Computed values

Compound  Symmetry  System  Method  Result  expt.
Ni5(TeO3)4Br2  C2/c  -  r2SCAN+U+rVV10  volume 15.2 Å³ per atom  volume = 15.45 Å³/atom (diffraction)
RbSn3Te4  Cmmm  (010)-oriented surface  r2SCAN+rVV10  surface energy per unit area 0.18 J m⁻²  -
Bi3SbO7  P-1  -  HSE06 with spin-orbit coupling where it matters, over all directions  CBM effective mass 0.99 m_e  -
Zn2SnSiN4  Pc  -  HSE  calculated Eg^dir 2.98 eV  -